| crystal | space group | system | functional | result | experiment |
|---|---|---|---|---|---|
| MgTe | Fm-3m | uniaxial strain ε = -0.5% along [001] | HSE06 | calculated E_g (direct) 3.046 eV; median optical transition energy E_med 5.180 eV; strain energy per atom 0.186 meV per atom; σ_uniaxial (tensile > 0) -0.436 GPa | unstrained MgTe (F-43m): band gap = 3.5 eV (quoted in the Experimental column of Table 1) |
| RbTlSc2Se4 | P-6m2 | in the RbTlSc2S4 lattice | HSEsol | calculated E_g (direct) 2.347 eV | - |